Simulation summary

| Crystal | Space group | Case | Theory | Result | experiment |
|---|---|---|---|---|---|
| CsBr2Cl | R3m | - | HSE06 | calculated lowest direct bandgap 3.55 eV | - |
| rock salt BaTe | Fm-3m | - | evGW0 | calculated E_gap 3.2 eV | - |
| TlPbSeCl | P4/mmm | - | r²SCAN+rVV10 | max(⟨m_e*⟩, ⟨m_h*⟩) 0.33 m0 | - |
| Au3Cd | Pm-3m | - | r2SCAN | crystal density 16.21 g/cm^3; E_compound − E_competing phases -5 meV atom⁻¹; energy of cohesion 2.99 eV atom⁻¹; DOS at E_F 0.29 per eV per atom | - |
| YRu3Si2 | P6/mmm | - | r2SCAN | spin polarization P of the electric current (P < 0 for minority spin) 3 %; lowest plasma frequency ω_p along any direction 3.00 eV; ħω_p (largest principal component) 8.45 eV; ρλ product 10.4 10⁻¹⁶ Ω m²; best-axis ρλ product 5.0 10⁻¹⁶ Ω m²; ρλ along the worst axis 23.0 10⁻¹⁶ Ω m² | - |
| Ca3AsCl3 | I4132 | - | r²SCAN with independent particles and HSE06's gap, at 589 nm | optical birefringence at λ = 589 nm (provided ħω is below the direct bandgap) 0.000 | - |
| ordered Sn0.5Ge0.5I2 | Pm | - | HSE06+D3 | calculated E_gap 1.3 eV | - |
| LaIr3B2 | P6/mmm | - | anisotropic Eliashberg theory in PBEsol | anisotropic Eliashberg T_c 4.3 K | superconducting temperature 1.65 K |
| CaCdGe2O6 | R3 | - | HSE06 | calculated E_gap 4.2 eV | - |
| Ba3BiN | P63/mmc | - | r²SCAN+rVV10 | calculated lowest direct bandgap 1.06 eV | - |
| InSi2SCl | P3m1 | - | HSE06 | calculated E_gap 2.2 eV | - |
| delafossite CuCoO2 | - | temperature: 300 | Boltzmann equation in PET-MAD, on a structure that the potential relaxed and DFT didn't | isotropic average of the lattice thermal conductivity κ_l at 300 K from MLP-based BTE calculations 107.0 W/(m K); MLIP-BTE lattice thermal conductivity κ_L in the best-conducting direction at 300 K 116.34 W/(m K); phonon thermal conductivity κ_ph in the direction where it is lowest, from the Boltzmann equation with an ML potential at 300 K 102.34 W/(m K); MLIP-based Boltzmann-transport lattice thermal conductivity anisotropy (highest/lowest direction) at 300 K 1.14; average lattice thermal conductivity without isotope scattering at 300 K from the Boltzmann transport equation with a machine-learned interatomic potential 110.48 W/(m K); avg. phonon linewidth/frequency (300 K, BTE, ML potential) 1.5 % | - |
| TlSnSbS3 | Cc | - | r2SCAN | formation enthalpy -0.4 eV atom⁻¹ | - |
| Ga2SiO5 | P-1 | - | PBE0 | formation enthalpy -2.3 eV atom⁻¹ | - |
| CuPtPS2 | Cmc21 | - | r²SCAN, of the electrons alone, at long wavelengths | refractive index 4.197; refractive index anisotropy (Δn) 0.206 | - |
| Tl2Mn2ThSe5 | C2/m | - | r2SCAN | energy of the lowest non-ferromagnetic order relative to the ferromagnetic state -81 meV per magnetic atom | - |